Within HSE06 hybrid DFT, Ga5IrU in P4/mmm, tetragonal (uniaxially strained by +1% along [100]) is found to have a calculated band gap of 0.00 eV.
stannite copper cadmium germanium selenide ((001) plane strained biaxially by +2%) was studied in HSE06 hybrid DFT, where its calculated band gap equals 0.71 eV. When unstrained Cu2CdGeSe4 (tetragonal stannite, I-42m) is measured, the band gap is 1.2 eV (single crystal, 300 K, optical absorption).
U2BiN2 in I4/mmm (+1.6% biaxial strain in the (001) plane) was studied in DFT-LDA, where its calculated band gap equals 0.00 eV.
SnHgCu2Te4 in Ama2, orthorhombic was studied in BLYP, where its calculated band gap equals 0.00 eV.
Sr4PdCuZn2 in P-62m was studied in r2SCAN meta-GGA, where its calculated band gap equals 0.00 eV.
Rh3PtCo4 in R3m, rhombohedral was studied in BEEF-vdW, where its calculated band gap equals 0.00 eV.
Within PBEsol+DMFT, Co3CuHf2 in P63/mmc, hexagonal is found to have a calculated band gap of 0.00 eV.
Rh6NbTa in P4/mmm, tetragonal ((001) in-plane biaxial strain of -4.5%, no out-of-plane cell relaxation) was studied in HSE06 hybrid DFT, where its calculated band gap equals 0.00 eV.
rocksalt yttrium monoselenide (under 3 GPa pressure) was studied in DFT-LDA, where its calculated band gap equals 0.00 eV. Experimentally, YSe (Fm-3m) at ambient pressure has a band gap of 0 eV (a metal, no gap).
Within CAM-B3LYP, WIn6O12 in R-3, rhombohedral ((11-20) in-plane biaxial strain of +1.5%, no out-of-plane cell relaxation) is found to have a calculated band gap of 6.47 eV.
Pt4SrO8 in R-3m, rhombohedral was studied in SCAN+rVV10 (remark: doubtful: a missing or small moment may come from starting with too little spin, or none), where its calculated band gap equals 0.00 eV.
RuCo5Cu2 in Immm (+3% shear strain between [001] and [100]) was studied in r2SCAN meta-GGA, where its calculated band gap equals 0.00 eV.
Zr2OsCo in R-3m (+3% biaxial strain in the (110) plane) was studied in HSE06 hybrid DFT (remark: not the ground state), where its calculated band gap equals 0.00 eV.
Tl2Li2SeTe in P4mm was studied in r2SCAN meta-GGA, where its calculated band gap equals 0.99 eV.
SrY2F8 in P4/mmm was studied in DD-r²SCANH, where its calculated band gap equals 12.08 eV.
Within DFT (PBEsol), Cu3Pt2 in I4/mmm, tetragonal is found to have a calculated band gap of 0.00 eV.